crystal; symmetry; functional; remark; result; observed
La2O2(SO4); C2/c; AM05; -; "lattice constant a 14.352 Å; lattice constant b 4.270 Å; lattice constant c 8.353 Å; cell angle β 107.07 degrees"; a = 14.349, b = 4.285, c = 8.386 Å (powder, neutron and X-ray diffraction, on the paper's own axes)
europium diselenide; I4/mcm; optB88-vdW; -; "lattice constant a 6.375 Å; lattice constant c 7.634 Å"; a = 6.396, c = 7.859 Å (tetragonal, single crystal, 273 K, single-crystal X-ray diffraction)
h-lutetium manganite; P6_3cm; optB86b-vdW; -; "lattice constant a 5.994 Å; lattice constant c 11.446 Å"; a = 6.046, c = 11.367 Å (300 K, neutron powder diffraction)
H-phase CSTi2; -; DFT (PBEsol); -; "lattice constant a 3.166 Å; lattice constant c 11.143 Å"; a = 3.209, c = 11.21 Å (Ti4C2S2 type, 298 K)
B8Cd12Ge17O58; P-4; B3LYP; -; "lattice constant a 15.131 Å; lattice constant c 4.755 Å"; a = 14.928, c = 4.697 Å (293 K, diffraction)
LaRh; Cmcm; r2SCAN+D3; -; "lattice constant a 3.948 Å; lattice constant b 11.366 Å; lattice constant c 4.120 Å"; -
beryllium; P6_3/mmc; BEEF-vdW; -; "lattice constant a 2.264 Å; lattice constant c 3.554 Å"; a = 2.28, c = 3.57 Å (hexagonal close packing)
chalcopyrite cadmium germanium arsenide; -; r2SCAN+D3; -; "lattice constant a 5.951 Å; lattice constant c 11.228 Å"; a = 5.943 Å
rhombohedral antimony; -; rev-vdW-DF2; -; "lattice constant a 4.368 Å; lattice constant c 11.368 Å"; a = 4.31, c = 11.279 Å (powder, 298 K)
Au2Zr; I4/mmm; rev-vdW-DF2; -; "lattice constant a 3.571 Å; lattice constant c 8.799 Å"; a = 3.53 Å (MoSi2 type)
potassium trihydrogen selenite; Pbcn; DFT (PBE); -; "lattice constant a 16.558 Å; lattice constant b 6.569 Å; lattice constant c 6.570 Å"; -
Cu2Y; Imma; vdW-DF3-opt2; -; "lattice constant a 4.256 Å; lattice constant b 6.778 Å; lattice constant c 7.305 Å"; a = 4.308, b = 6.891, c = 7.303 Å (diffraction, on the paper's own axes)
D023 hafnium trialuminide; -; DFT (r2SCAN); -; "lattice constant a 3.974 Å; lattice constant c 17.070 Å"; a = 3.988, c = 17.14 Å (powder X-ray diffraction)
YNiSb; F-43m; HSEsol; -; lattice constant a 6.256 Å; a = 6.312 Å (diffraction)
O6Os2Rb β-pyrochlore; -; revPBE+D3; -; lattice constant a 10.182 Å; a = 10.114 Å (β-pyrochlore)
bismuth telluroiodide; P3m1; B3LYP; it relaxed far from the starting structure; "lattice constant a 4.501 Å; lattice constant c 10.710 Å"; a = 4.31, c = 6.83 Å (CdI2 type (C6))